Computed values

| formula | space group | case | method | remark | cell volume per atom [Å³ per atom] | lab value |
|---|---|---|---|---|---|---|
| half-Heusler CuMgBi | F-43m | - | PET-OMat-S (machine-learned potential) | - | 22.2 | - |
| monoclinic Ta3NbAl4 | Pm | - | r2SCAN+rVV10 | - | 16.5 | - |
| monoclinic RbKLiAs | P2_1/m | - | GGA-PBEsol | - | 31.2 | - |
| Ag2Hg2P2Se5S3 | P1 | - | r²SCAN | - | 24.3 | - |
| R-niobium pentoxide | - | under uniaxial strain of -2% in the [010] direction | MACE-MPA-0+D3(BJ) (machine-learned potential) | - | 14.4 | unstrained Nb2O5 (C2/m): volume 14.64 Å³/atom (diffraction) |
| tetragonal Cd3ZnIn2 | P4/mmm | - | rMS-RPBEl | - | 22.1 | - |
| trigonal In3Ga5Se5S3 | P3m1 | - | MACE-MPA-0+D3(BJ) (machine-learned potential) | - | 25.5 | - |
| trigonal GaAlN2 | P3m1 | - | GGA-PBEsol | - | 10.9 | - |
| cubic NiCu3 | Pm-3m | - | DFT-LDA | - | 10.6 | - |
| tetragonal BaSrTa2N2S4 | I4mm | - | r2SCAN+rVV10 | - | 20.0 | - |
| orthorhombic WGe5C6 | C222 | - | PET-OMAD-S (machine-learned potential) | - | 12.3 | - |
| cubic Ba2MnTeO6 | Fm-3m | - | HSE12 | not the ground state | 13.8 | volume 13.91 Å³/atom (diffraction) |
| fcc palladium | - | -1.6% (110) biaxial strain | r²SCAN | - | 14.8 | unstrained Pd (Fm-3m): volume 14.75 Å³/atom (diffraction) |
| cubic HfPtNiCu | F-43m | - | GGA-PBEsol | - | 14.4 | - |
| monoclinic La3Y3Bi3Te2Se | Cm | under 3 GPa pressure | HISS | - | 30.3 | - |
| cubic MgNi2Al | Fm-3m | - | CHGNet 0.3.0 (machine-learned potential) | - | 12.8 | - |
| In2AlAs3 | P3m1 | - | PET-OMAD-S (machine-learned potential) | - | 26.4 | - |
| tetragonal Cu2InGaSe4 | I-4 | under uniaxial strain of +1% in the [110] direction | r²SCAN | - | 23.3 | - |
| tetragonal Zr6WPt | I4/mmm | - | r2SCAN+D3(BJ)+SOC | - | 20.3 | - |
| NbVW | P-3m1 | - | SevenNet-0 (machine-learned potential) | - | 16.0 | - |
| trigonal GeSi2 | P-3m1 | under 0.5 GPa pressure | Tersoff (force field) | - | 20.7 | - |
| cubic Ba2ZrPbO6 | Fm-3m | under uniaxial strain of -1% in the [111] direction | PET-MAD-S 1.6 (machine-learned potential) | - | 15.3 | - |
| cubic platinum pernitride (PtN2) | Pa-3 | +0.8% (001) biaxial strain | r²SCAN | - | 9.5 | - |
| tetragonal MgPt6Si | P4/mmm | - | HSE | - | 14.7 | - |
| monoclinic lanthanum scandate (LaScO3) | P2_1/m | - | DFT-LDA | - | 15.2 | LaScO3 (Pnma): volume 13.31 Å³/atom (diffraction) |
| orthorhombic Si2CGe | Fmm2 | - | r²SCAN | - | 16.4 | - |
| rhombohedral TiSn3S5Se3 | R3m | - | MACE-MPA-0 (machine-learned potential) | - | 24.2 | - |
| LiZrIrPb | F-43m | - | GGA-PBEsol | - | 17.2 | - |
| Zr2P2O | C2/m | - | SG4 | - | 18.0 | - |
| tetragonal MgHgSn2P4 | I-4 | under uniaxial strain of -1.6% in the [001] direction | GGA-PBEsol | - | 24.8 | - |
| rhombohedral Ca2RhZn3 | R-3m | - | vdW-DF-C09 | - | 18.2 | - |
| La2AgPt5Al4 | Cmmm | - | HSE | - | 18.4 | - |